formula; space group; system; method; remark; volume [Å³ per atom]; experiment
TaIr3Al2; P4/mmm; at 10 GPa; HSE; -; 13.6; -
Ru6Cu2IrCo6; No. 8; -; GGA-PBEsol; not the ground state; 12.1; -
TiMo4; No. 12; +3% equibiaxial strain in (010); EAM (force field); -; 16.6; -
K2HgSiTe4; I-42m; +0.75% uniaxial strain along [001]; HSE; -; 34.3; -
Fe2Ni; No. 71; +1% equibiaxial strain in (010); r²SCAN; doubtful: it relaxed to a cell whose proportions differ from the given one's by over 8%; 11.6; -
La3Cu3Bi4; No. 220; -; PET-OMAD-S (machine-learned potential); -; 24.8; -
CsGeO6Br; No. 149; -; GGA-PBEsol; doubtful: two programs disagree under PBEsol; 15.7; -
MnAl2TiO6; No. 146; -1% equibiaxial strain in (0001); HSE; not the ground state; 9.4; -
MgZr3C; No. 221; -; MACE-MPA-0 (machine-learned potential); -; 19.4; -
Fe5PtPdNi3; P4mm; -; GGA-PBEsol; -; 11.9; -
Sr2OTe; P4/nmm; at 4 GPa; HSE; -; 25.4; -
InGa4AlN6; P3; -1.5% uniaxial strain along [0001]; GGA-PBEsol; -; 11.7; -
RbMg4Bi3; No. 123; -; r²SCAN; -; 32.9; -
Au2Pb3; No. 194; +1% equibiaxial strain in (0001); r²SCAN; -; 27.2; -
C5H5FBrN; P21/m; -; rVV10; -; 12.1; -
Rb3TaTe4; No. 217; +3.6% equibiaxial strain in (001); MS1; -; 48.1; -
Cu3Al5; No. 12; -; GGA-PBEsol; -; 14.0; -
antiperovskite Ba3SnO; No. 221; -; MACE-MPA-0 (machine-learned potential); -; 33.2; volume = 32.34 Å³/atom (diffraction)
ReZr2S2Se4; P3m1; -; rev-vdW-DF2; -; 23.2; -
InB3NP3; No. 6; pressure: 6 GPa; GFN1-xTB (tight binding); -; 12.7; -
B2 cadmium oxide; -; pressure: 6 GPa; GGA-PBEsol; -; 11.6; CdO (Fm-3m) at ambient pressure: volume = 12.94 Å³/atom (diffraction)
lead sesquioxide; No. 14; -; r²SCAN; -; 15.7; volume = 15.28 Å³/atom (diffraction)
SrMgTi2N4; No. 99; -; r²SCAN; -; 13.5; -
LiScPdNi; F-43m; -; r2SCAN-L; -; 14.8; -
Hf2Nb2WC5; No. 160; R3m site ordering, fraction of unlike pairs = 30%; GGA-PBEsol; -; 11.3; -
In5AlN3As3; No. 156; -; r²SCAN; -; 20.5; -
LaLuAsBi; R3m; -; r²SCAN; -; 29.5; -
ordered Ba0.5Sr0.5AgAuSnSe4; No. 3; -; PET-MAD-S 1.6 (machine-learned potential); -; 28.1; -
SrAgAl; No. 189; -; GGA-PBEsol; -; 23.9; -
Cu2ZnGeTe4; I-4; at 1.5 GPa; r²SCAN; -; 26.5; -
AuBe5-type UNi5; -; -; GGA-PBEsol; -; 12.4; -
TaAgZn6; No. 123; -; PET-MAD-S 1.6 (machine-learned potential); -; 14.9; -